First-principles data

crystal  symmetry  case  functional  remark  result  expt.
GeSi2C2Sn  P3m1  Al substituting for Si (site 2 of 4), 1 in 12  PBEsol  -  N(E) within ~0.4 eV of EF 0.140 states/eV per atom  -
HfZrS3Se  P3m1  neutral vacant sulfur site (VS) (site 2 of 3), 24-site supercell  PBE+D3(BJ)  doubtful: the moment doesn't fit the electron count, so bands are partly filled on this k-mesh  total spin magnetic moment of the cell 1.116 μB; maximum site-projected spin moment 0.121 μB  -
Si2GeSn  P3m1  bismuth dopant on a tin site (BiSn) (site 2 of 2), 1 in every 8 substituted  optB88-vdW  -  N(E) within ~0.4 eV of EF 0.124 states/eV per atom  -
intermetallic KInSn  F-43m  neutral vacant tin site (VSn), 24-atom cell, μi = μi(pure element)  optB88-vdW  doubtful: it includes the strain energy of another functional's geometry  formation energy E_f 0.12 eV  -
Zr3SiO8  Cmmm  -  r2SCAN  -  length of lattice vector a 6.628 Å; cell length b 6.644 Å; c lattice constant 6.262 Å  -
tetragonal WO3  P4/nmm  -  r2SCAN  -  volume per atom 14.0 Å³ per atom  volume 13.83 Å³/atom (diffraction)
MgCdSSe  Pmm2  neutral Mg-on-Cd antisite, 32-atom cell, from the pure elements  PBE  doubtful: it includes the strain energy of another functional's geometry  formation energy E_f -1.51 eV  -
indium aluminum telluride InAlTe3  R-3  (0001) facet, t_film = 19.5 Å  PBEsol  -  computed bandgap 0.15 eV  -
Sc5InN6  C2/m  (100) surface, 14.3 Å film  optB88-vdW  doubtful: it includes the strain energy of another functional's geometry  γ_surf 2.97 J m-2  -
GeSi15  P3m1  neutral silicon interstitial (Si_i), 48-site supercell  PBEsol  doubtful  total spin magnetic moment of the cell 0.398 μB; maximum site-projected spin moment 0.043 μB  -
3C-SiC  F-43m  neutral vacant carbon site (VC), carbon-rich, 54 atoms/cell  PBEsol  -  formation energy E_f 4.28 eV  -
rhombohedral Ca3SiO5  R3m  neutral O vacancy (site 5 of 9), 27-atom cell  HSE06  -  computed max. energy gap near EF 3.685 eV; computed energy gap between occupied and unoccupied states 3.685 eV  -
Bi3SbTe6  -  neutral vacant tellurium site (VTe) (site 5 of 6) in a sheet, 20-atom cell, μi = μi(pure element)  PET-OMat-S (machine-learned potential)  -  formation energy E_f 1.38 eV  -
indium titanium nitride InTi2N  P6_3/mmc  carbon dopant on a nitrogen site (CN), 12.5% C-doped  PBE  -  N(E) within ~0.4 eV of EF 0.523 states/eV per atom  -
CaMgGe2Si2  R3m  -  PBE  doubtful: it includes the strain energy of another functional's geometry  formation energy per atom -0.18 eV atom⁻¹  -
vacancy-ordered double perovskite Rb2SnBr6  Fm-3m  (111) surface, 6.1 Å film  WC  doubtful: it includes the strain energy of another functional's geometry  γ_surf 0.10 J m-2  -
iron silicide Fe2Si  P-3m1  (10-10) facet, t_film = 13.6 Å  PBE  -  total magnetic moment per atom 0.94 μB per atom  -
potassium lithium lead oxide KLi3PbO4  P-1  -  r2SCAN  -  formation energy per atom -1.68 eV atom⁻¹  -
yttrium indium nitride Y2InN3  Immm  neutral vacant indium site (VIn), 30-site supercell  PBE  -  average nearest-neighbor outward relaxation at the defect site 0.165 Å; maximum host-atom displacement 0.197 Å  -
SiS2  Pa-3  (001) surface, 5.7 Å film  PBEsol  doubtful: the cells may differ in a second way, such as a distortion that only some of them made, so their differences needn't come from the stated change  mean NN distance 2.130 Å; slab thickness d between the centres of the outermost atoms 4.859 Å; closest atom–atom distance 2.127 Å  -
PtPdSi2  Pmn21  (100) surface, 7.2 Å film  PBE  -  work function φ 4.78 eV  -
Li2TaNbO6  R3  -  PBE  -  max. Γ phonon freq. (computed cell) 763.2 cm^-1; alloy formation enthalpy from the R-3 parent compounds LiNbO3 and LiTaO3 1.096 meV/atom  -
cadmium oxide CdO  F-43m  (110) facet, t_film = 10.9 Å  PBEsol  -  computed smallest direct gap 0.451 eV  bulk CdO (rock salt, Fm-3m): smallest direct gap 2.3 eV
Ni3Fe  Pmmn  (100) surface, 4.0 Å film  PBEsol  -  γ_surf 2.33 J m-2  -